With PBEsol, we obtain for orthorhombic Ba₃Er₂P₄S₁₆ (No. 60) a volume of 23.9 Å3/atom. Experimentally, it has a volume of 24.56 Å³/atom (293 K, diffraction).
Calculations on cubic Cd₄As₂Br₃ (No. 205) with vdW-DF-cx yield a volume of 27.8 Å3/atom. In experiments on it, the volume is 27.95 Å³/atom (150 K, diffraction).
Calculations on alpha-iron tetraphosphide (No. 14) with HSE06+D3 yield a volume of 13.7 Å3/atom. Measurements on FeP4 (C2221) find a volume of 14.13 Å³/atom (diffraction).
Calculations on cubic Eu (europium) (No. 229) with PBE0 yield a volume of 49.5 Å3/atom.
Calculations on Hg3Se2Br2 (C2/m) with RPBE (remark: it relaxed far from the starting structure) yield a volume of 39.7 Å3/atom. When it is measured, the volume is 28.79 Å³/atom (diffraction).
Calculations on B2 RuGa with r2SCAN yield a volume of 13.5 Å3/atom. When it is measured, the volume is 13.64 Å³/atom (diffraction).
Calculations on monoclinic Ag₃VO₄ (silver orthovanadate) (No. 15) with HSE06 yield a volume of 15.4 Å3/atom. Measurements on it find a volume of 14.55 Å³/atom (153 K, diffraction).
With revTPSS, we obtain for antifluorite Rb2S (Fm-3m) a volume of 39.7 Å3/atom. As measured, it has a volume of 37.31 Å³/atom (diffraction).
With optB86b-vdW, we obtain for AlSb (aluminum antimonide) a volume of 29.6 Å3/atom. In the lab, it shows a volume of 28.86 Å³/atom (diffraction).
With PBE, we obtain for HgIn2Se4 (I-4) a volume of 30.5 Å3/atom. In experiments on it, the volume is 28.00 Å³/atom (diffraction).
Calculations on spinel tin(IV) nitride (No. 227) with revPBE+D3 yield a volume of 13.3 Å3/atom.
Calculations on perovskite gadolinium manganite with revPBE+D3 yield a volume of 11.4 Å3/atom. Experiment gives it a volume of 11.59 Å³/atom (diffraction).
With r2SCAN0, we obtain for chalcopyrite silver aluminium telluride a volume of 30.5 Å3/atom. As measured, it has a volume of 29.31 Å³/atom (diffraction).
With r2SCANh, we obtain for lawsonite (CaAl₂Si₂O₇(OH)₂·H₂O) (No. 63) a volume of 8.8 Å3/atom. In experiments on it, the volume is 8.89 Å³/atom (296 K, diffraction).
Calculations on type-a potassium copper trifluoride with vdW-DF3-opt2 yield a volume of 13.3 Å3/atom. In experiments on KCuF3 (I4/mcm), the volume is 13.49 Å³/atom (diffraction).
With r2SCAN+rVV10, we obtain for monoclinic Ba₂CuTeO₆ (No. 12) a volume of 14.0 Å3/atom. Measurements on Ba2CuTeO6 (I4/m) find a volume of 13.50 Å³/atom (diffraction).